DFT results

formula, space group, case, method, remark, mean atomic volume [Å³ per atom], expt.
delafossite copper(I) aluminate, R-3m, (0001)-plane biaxial strain: -2.4%, DFT-LDA, -, 9.2, unstrained CuAlO2 (R-3m): volume = 10.04 Å³/atom (diffraction)
SnSiO4, Pmn21, (100)-plane biaxial strain: -0.75%, DFT (PBEsol), -, 9.9, -
B2NP, R3m, +1% biaxial strain in the (0001) plane, PET-MAD-S 1.6 (machine-learned potential), -, 9.0, -
NiCo6Fe7, P2/m, (001)-plane biaxial strain: -1%, MEAM (force field), -, 11.6, -
zinc-blende vanadium mononitride, F-43m, -, PW91, not the ground state, 11.1, VN (Fm-3m): volume = 8.79 Å³/atom (diffraction)
zinc-blende InP, F-43m, +1.6% uniaxial strain along [001], GFN1-xTB (tight binding), -, 26.8, unstrained InP (F-43m): volume = 25.41 Å³/atom (diffraction)
PbIrTi, P-62m, external pressure of 2 GPa, PET-OMat-S (machine-learned potential), -, 19.0, -
Al2PAs, P-4m2, -, DFT-LDA, -, 21.4, -
NiPtGe2, Pmc21, -, DFT (PBE), -, 15.3, -
Sn2Si3C5, R3m, -, optB88-vdW, -, 13.9, -
SnMgPb3S5, I4mm, -, DFT (PBEsol), -, 24.1, -
InAlO3, P63/mmc, -1% biaxial strain in the (0001) plane, DFT (PBEsol), -, 10.8, -
FeCrSiGe, P21, +0.5% biaxial strain in the (100) plane, MACE-MPA-0 (machine-learned potential), -, 12.5, -
LaNi2Sn2, I4/mmm, at 4 GPa, r2SCAN meta-GGA, -, 20.0, -
ZnO, P42/mnm, -, PW91, -, 12.7, "ZnO (P63mc): volume = 11.90 Å³/atom (293 K, diffraction)"
AgCuCl2, R-3m, at 16 GPa, DFT (PBEsol), -, 14.9, -
Ti3HfO8, Immm, uniaxial strain ∥ [010]: +1.5%, GFN1-xTB (tight binding), -, 9.8, -
WTaCo6, P-6m2, at 20 GPa, EAM (force field), -, 11.2, -
NaSbF6, Fm-3m, -, DFT (PBE), -, 19.3, volume = 17.13 Å³/atom (diffraction)
Cu2Sc, I4/mmm, -, PET-OMAD-S (machine-learned potential), -, 14.5, -
SnGeTe2, Pmn21, external pressure of 4 GPa, rev-vdW-DF2, -, 26.9, -
Al2InGa2N5, R3m, (0001)-plane biaxial strain: +2%, DFT-LDA, -, 9.7, -
AlTaO4 (aluminium tantalate), P1, -, SevenNet-l3i5 (machine-learned potential), -, 12.9, AlTaO4 (C2/m): volume = 11.73 Å³/atom (diffraction)
AlGa3In2P6, Cm, uniaxial strain ∥ [010]: -3%, DFT (PBEsol), -, 21.5, -
NiPtCoFe, P2/m, -, SevenNet-0 (machine-learned potential), -, 12.3, -
AlIn4Sb5, R3m, -, DFT (PBE), -, 35.2, -
PdTaGe, P4/nmm, -, r2SCAN meta-GGA, -, 16.9, -
TiSi2O6, C2, -, rigid-ion Morse (force field), -, 14.4, -
Rb2Sn2O5, P4/mmm, -1.2% uniaxial strain along [100], DFT (PBE), -, 16.8, -
Al5YN6, P3m1, (11-20)-plane biaxial strain: +3%, DFT (PBE), -, 12.3, -
Hf2Sr2SiCl5, Immm, (010)-plane biaxial strain: +1%, DFT (PBEsol), -, 23.8, -
Ti8CN7, Cmmm, +3% biaxial strain in the (001) plane, GFN1-xTB (tight binding), -, 9.6, -